Simulation summary

According to OFR2, V4Mn5 (space group #139) (+4.5% shear strain between [001] and [100]) has a D(E) averaged from about 0.2 eV below to about 0.2 eV above EF of 0.912 states/eV per atom.
According to LDA+U, Ba2UMnS6 (space group #225) (+1.5% uniaxial strain along [110], other dimensions held) has a largest atomic spin magnetic moment of 4.140 μ_B.
As measured, AuCl3 (P21/c) at ambient pressure has a volume of 26.81 Å³/atom (diffraction). According to rev-vdW-DF2, gold(III) chloride (space group #14) (at 8 GPa) has a volume per atom of 20.0 Å^3/atom.
According to PBEsol, Sr4Li3AgTe4F4 (space group #121) (-3% uniaxial strain along [110]) has a strain energy Es of 4.469 meV atom⁻¹ and a uniaxial stress (+ tensile, − compressive) of -2.228 GPa.
At the r2SCAN level, NpCu4Al8 (space group #139) (+3% biaxial strain in the (001) plane) shows a volume per atom of 15.7 Å^3/atom.
According to r2SCAN, Ti2Si5C7 (space group #160) (-2.25% biaxial strain in the (0001) plane) has a harmonic mean of the directional hole effective masses of 0.825 m0, a strain energy Es of 18.35 meV atom⁻¹ and a direction-averaged in-plane stress σip (positive for tension) of -12.12 GPa.
According to PBEsol+D3(BJ), C10H8N2O2Te (space group #2) (remark: doubtful) has a conduction-band effective mass of 3.86 m0.
At the SevenNet-l3i5 (machine-learned potential) level, LaGeNbO6 (space group #163) shows a polycrystalline shear modulus in the Voigt-Reuss-Hill approximation of 51.76 GPa, a Young's modulus (Voigt–Reuss–Hill average) of 137.7 GPa, an elastic stiffness constant C11 of 243.0 GPa, an elastic stiffness constant C12 of 120.6 GPa, an elastic stiffness constant C13 of 89.99 GPa and an elastic stiffness constant C33 of 165.9 GPa.
At the MACE-MPA-0 (machine-learned potential) level, TaCoNi (space group #63) (remark: without LO-TO splitting) shows a maximum zone-center phonon frequency (no LO-TO splitting) of 291 cm^-1.
According to r2SCAN, Ti6W5Al (space group #71) has a maximum first-shell bond length around aluminum of 3.186 Å.
At the LDA level, Co2PtAl4 (space group R-3m) shows a D(E) averaged from about 0.2 eV below to about 0.2 eV above EF of 0.371 states/eV per atom.
According to PET-OMat-S (machine-learned potential), Rh2Ga2Sn (space group #164) has a polycrystalline shear modulus in the Voigt-Reuss-Hill approximation of 26.90 GPa, a Young's modulus (Voigt–Reuss–Hill average) of 75.03 GPa, an elastic stiffness constant C11 of 167.5 GPa, an elastic stiffness constant C12 of 82.28 GPa, an elastic stiffness constant C13 of 89.84 GPa and an elastic stiffness constant C33 of 220.5 GPa.
At the EAM (force field) level, PdPt4Ni3 (space group #139) shows a volume per atom of 13.2 Å^3/atom.
At the N12 level, HfZrPtS6 (space group P3m1) shows a calculated bandgap energy of 0.58 eV.
According to LDA, C6H6IAs (space group #11) (remark: doubtful: it includes the strain energy of another functional's geometry) has a formation energy per atom of 0.08 eV atom⁻¹.
At the HSE06 level, CsRbV2N4 (space group F-43m) (-1.2% biaxial strain in the (001) plane) shows a volume per atom of 17.3 Å^3/atom.
According to PBEsol, Y2CoTiO6 (space group #148) (remark: without LO-TO splitting) has a maximum zone-center phonon frequency (no LO-TO splitting) of 700 cm^-1.
According to r2SCAN, MnFePtCo (space group #44) has a magnetization M of 0.00 μ_B/atom.
According to SevenNet-l3i5 (machine-learned potential), BaPbTi2O6 (space group #38) (remark: doubtful: it relaxed to a cell whose proportions differ from the given one's by over 8%) has a volume per atom of 14.1 Å^3/atom.
According to PET-OMat-S+D3(BJ) (machine-learned potential), BiSbSe2Te (space group #166) has an elastic stiffness constant C44 of 27.87 GPa and a Hill-averaged Poisson ratio of 0.279.
At the MACE-MPA-0 (machine-learned potential) level, hafnium germanate (space group #141) (remark: without LO-TO splitting) shows a maximum zone-center phonon frequency (no LO-TO splitting) of 867 cm^-1.
According to HSE06, SrPdP2O6 (space group R3) (remark: doubtful) has a harmonic mean of the directional hole effective masses of 4.247 m0.
According to PBEsol, SmPt2Zn2 (space group #123) has a magnetization M of 1.16 μ_B/atom.
At the MS2 level, Ta4SnC2Te (space group #187) shows a D(E) averaged from about 0.2 eV below to about 0.2 eV above EF of 0.434 states/eV per atom.